First-principles data

ordered Mg0.5Zn0.5RhN (space group P4/mmm) by DFT (PBEsol) => electronic density of states near the Fermi level (within about 0.2 eV) 0.640 states/eV per atom, isotropic shear modulus μ (Hill approximation) 66.70 GPa, Young's modulus (Voigt–Reuss–Hill average) 177.3 GPa, c11 206.5 GPa, c12 93.30 GPa, c13 129.4 GPa
HfRh2Pt (space group P4/mmm), lattice parameters set to HfRh2Ni values by HSE12 (remark: without LO-TO splitting) => highest optical phonon frequency at Γ 258 cm^-1
Bi2OS2 (space group P4/nmm), +3% biaxial strain in the (001) plane, other dimensions held by DFT-LDA => calculated minimum direct energy gap 0.846 eV [experiment: unstrained Bi2OS2 (tetragonal layered, CeOBiS2 type, P4/nmm): band gap = 0.99 eV (powder, diffuse reflectance)]
Ti3Si4C7 (space group R3m), -1% biaxial strain in the (10-10) plane by hybrid DFT (HSE06) => calculated minimum direct energy gap 1.935 eV, E_strain 3.230 meV/atom, average in-plane stress (tensile positive) -4.589 GPa
InGeSbS (space group P3m1), lattice parameters set to InGeAsS values by r2SCAN+D3(BJ) => lowest Γ-point phonon frequency excluding acoustic modes (imaginary reported as negative) 44.82 cm^-1
O1-NiO2 (space group P-3m1), +1.2% shear strain between [1-100] and [0001] by DFT-LDA (remark: doubtful: it relaxed to a cell whose proportions differ from the given one's by over 8%; without LO-TO splitting) => highest optical phonon frequency at Γ 660 cm^-1
ordered YSc0.5In0.5N2 (space group P4/mmm) by BEEF-vdW => c44 119.4 GPa, Poisson's ratio (Hill) 0.214, longitudinal wave velocity of the polycrystalline aggregate 7.160 km/s, polycrystalline transverse sound velocity 4.319 km/s, Debye temperature derived from elastic moduli 593.5 K
Hf2PtNiGe2 (space group R3m) by DFT (r2SCAN) => average volume per atom 17.9 Å³ per atom
Bi2S2Se (space group Immm) by PET-OMAD-S (machine-learned potential) => isotropic shear modulus μ (Hill approximation) 15.33 GPa, Young's modulus (Voigt–Reuss–Hill average) 40.89 GPa, Poisson's ratio (Hill) 0.334, longitudinal wave velocity of the polycrystalline aggregate 3.108 km/s, polycrystalline transverse sound velocity 1.553 km/s, Debye temperature derived from elastic moduli 168.2 K
ScIn3O6 (space group R3), lattice parameters set to YIn3O6 values by r2SCAN+rVV10 => calculated minimum direct energy gap 2.550 eV
Re9CN2 (space group P-62m) by hybrid DFT (HSE06) => calculated E_gap 0.00 eV
Ga4NAs2P (space group R3m) by r2SCAN+SOC => average volume per atom 19.2 Å³ per atom
NaLiCdO2 (space group C2/m) by DFT (r2SCAN) => ε(0) 10.8
Nb3Au2 (space group I4/mmm), under biaxial strain of +1.2% in the (001) plane by hybrid DFT (HSE06) => calculated E_gap 0.00 eV
BaPt4O8 (space group R-3m) by hybrid DFT (HSE06) (remark: doubtful: a missing or small moment may come from starting with too little spin, or none) => electronic density of states near the Fermi level (within about 0.4 eV) 0.402 states/eV per atom
ordered Ca3Si0.5Ge0.5O (space group Imm2), at p = 2 GPa by DFT-LDA => average volume per atom 19.0 Å³ per atom